Formula; Symmetry; Method; Remark; ΔHf [eV atom⁻¹]; measured
Sn4TeSSe6; Cm; r²SCAN+D3(BJ); doubtful: it includes the strain energy of another functional's geometry; -0.4; -
SrZrO3; P4/mbm; MACE-MPA-0+D3(BJ) (machine-learned potential); -; -3.5; SrZrO3 (orthorhombic perovskite, Pnma): formation enthalpy -3.664 eV/atom (powder, 298.15 K, emf third-law analysis combined with binary oxide data)